1. SrAu2O4 (space group I41/a): HSE06@PBE computed widest band gap in the vicinity of the Fermi level 3.284 eV, computed energy of the lowest unoccupied state relative to the highest occupied state 3.284 eV
2. HfZrTi2O8 (space group Pm): LDA computed widest band gap in the vicinity of the Fermi level 2.805 eV, computed energy of the lowest unoccupied state relative to the highest occupied state 2.805 eV
3. Cs2PdF6 (space group Fm-3m), substitutional Pt on the Pd site (Pt_{Pd}), 1/4 substitution: r2SCAN computed widest band gap in the vicinity of the Fermi level 1.973 eV, computed energy of the lowest unoccupied state relative to the highest occupied state 1.973 eV
4. Cu2HgBr4 (space group I-42m), substitutional Cd on the Hg site (Cd_{Hg}), 1/5 substitution: PBEsol computed widest band gap in the vicinity of the Fermi level 0.658 eV, computed energy of the lowest unoccupied state relative to the highest occupied state 0.175 eV
5. ordered AlSe0.75S0.25 (space group P3m1), neutral Al self-interstitial (Al_{i}), calculated in a cell of 32 atoms: HSE06 computed widest band gap in the vicinity of the Fermi level 0.294 eV, computed energy of the lowest unoccupied state relative to the highest occupied state 0.000 eV
6. pyrargyrite Ag3SbS3 (space group R3c), Si substituting for Sb, 1 in 4: PBE (remark: doubtful: the moment doesn't fit the electron count, so bands are partly filled on this k-mesh) computed widest band gap in the vicinity of the Fermi level 0.371 eV, computed energy of the lowest unoccupied state relative to the highest occupied state 0.000 eV [experimental value: undoped Ag3SbS3 (pyrargite, R3c): optical gap 1.93 eV (single crystal, 300 K, absorption edge)]
7. ordered Ga0.5Al0.5Sb (space group Pmc21), substitutional Ge on the Al site (Ge_{Al}), 1/8 substitution: r2SCAN+rVV10 computed widest band gap in the vicinity of the Fermi level 0.474 eV, computed energy of the lowest unoccupied state relative to the highest occupied state 0.000 eV
8. Ca2Mg4AsN3 (space group Cm): r2SCAN computed widest band gap in the vicinity of the Fermi level 0.489 eV, computed energy of the lowest unoccupied state relative to the highest occupied state 0.489 eV
9. Mg2ZnSSe2 (space group I-4m2), substitutional As on the Zn site (As_{Zn}), As doping level: 11.1%: r2SCAN+D3(BJ) computed widest band gap in the vicinity of the Fermi level 0.921 eV, computed energy of the lowest unoccupied state relative to the highest occupied state 0.387 eV
10. AlNbO4 (space group I-4m2), neutral O interstitial, 30-atom cell: HSE03 computed widest band gap in the vicinity of the Fermi level 2.761 eV, computed energy of the lowest unoccupied state relative to the highest occupied state 2.761 eV
11. ordered In1.5Ga0.5O3 (space group R3), substitutional Al on the Ga site (Al_{Ga}), 1/4 substitution: HSE06@PBE computed widest band gap in the vicinity of the Fermi level 2.706 eV, computed energy of the lowest unoccupied state relative to the highest occupied state 2.706 eV
12. GaGeTe (gallium germanium telluride), neutral Te-site vacancy (V_{Te}) in a sheet, calculated in a cell of 24 atoms: r2SCAN computed widest band gap in the vicinity of the Fermi level 0.261 eV, computed energy of the lowest unoccupied state relative to the highest occupied state 0.261 eV
13. InAlGa2O6 (space group Cm): r2SCAN computed widest band gap in the vicinity of the Fermi level 2.717 eV, computed energy of the lowest unoccupied state relative to the highest occupied state 2.717 eV
14. scandium aluminate perovskite: HSE06 computed widest band gap in the vicinity of the Fermi level 6.549 eV, computed energy of the lowest unoccupied state relative to the highest occupied state 6.549 eV
15. Ta2O5 (tantalum pentoxide) (space group Pbam), substitutional Zr on the Ta site (Zr_{Ta}), 1/8 substitution: HSE06 computed widest band gap in the vicinity of the Fermi level 3.890 eV, computed energy of the lowest unoccupied state relative to the highest occupied state 0.000 eV, total spin moment ms of the cell 1 μ_B, maximum spin magnetic moment on a single atom 0.134 μ_B [experimental value: undoped Ta2O5 (phase not stated): band gap 4.2 eV (300 K)]
16. ordered Ge0.375Si0.625 (space group Pm): PBEsol computed widest band gap in the vicinity of the Fermi level 0.360 eV, computed energy of the lowest unoccupied state relative to the highest occupied state 0.360 eV
17. InGa3Se4 (space group P21/m): r2SCAN+D3(BJ)-ATM computed widest band gap in the vicinity of the Fermi level 1.106 eV, computed energy of the lowest unoccupied state relative to the highest occupied state 1.106 eV
18. GaAlN2 (space group P3m1), under +0.5% of biaxial strain in the (0001) plane: HSE06@PBE computed widest band gap in the vicinity of the Fermi level 4.184 eV, computed energy of the lowest unoccupied state relative to the highest occupied state 4.184 eV
19. zinc blende aluminum phosphide (space group F-43m), neutral P on the Al site (P_{Al}), calculated in a cell of 54 atoms: LDA computed widest band gap in the vicinity of the Fermi level 0.607 eV, computed energy of the lowest unoccupied state relative to the highest occupied state 0.000 eV [experimental value: undoped AlP (F-43m): band gap 2.45 eV (300 K, indirect absorption edge)]
20. 2H-WSe2 (space group P63/mmc): HSE06@PBE computed widest band gap in the vicinity of the Fermi level 1.308 eV, computed energy of the lowest unoccupied state relative to the highest occupied state 1.308 eV [experimental value: band gap 1.2 eV (2H, bulk, indirect)]
21. ordered Hg0.5Zn0.5S (space group Cm), substitutional Al on the Hg site (Al_{Hg}) (site 2 of 3), Al doping level: 11.1%: PBEsol computed widest band gap in the vicinity of the Fermi level 0.796 eV, computed energy of the lowest unoccupied state relative to the highest occupied state 0.000 eV
22. LiPF6 (lithium hexafluorophosphate) (space group R-3), substitutional As on the P site (As_{P}), (0001) biaxial strain ε∥ = +3% (ordered-cell indexing), 1 of 4 sublattice sites: LDA computed widest band gap in the vicinity of the Fermi level 4.934 eV, computed energy of the lowest unoccupied state relative to the highest occupied state 4.934 eV
23. ScPb2TaO6 (space group Amm2), substitutional In on the Pb site (In_{Pb}), 1/8 substitution: PBE computed widest band gap in the vicinity of the Fermi level 1.117 eV, computed energy of the lowest unoccupied state relative to the highest occupied state 0.289 eV
24. GaAl5P3As3 (space group P3m1), neutral Al-site vacancy (V_{Al}) (site 2 of 5), calculated in a cell of 48 atoms: HSE06 (remark: doubtful: the moment doesn't fit the electron count, so bands are partly filled on this k-mesh) computed widest band gap in the vicinity of the Fermi level 0.517 eV, computed energy of the lowest unoccupied state relative to the highest occupied state 0.000 eV, total spin moment ms of the cell 1.999 μ_B, maximum spin magnetic moment on a single atom 0.232 μ_B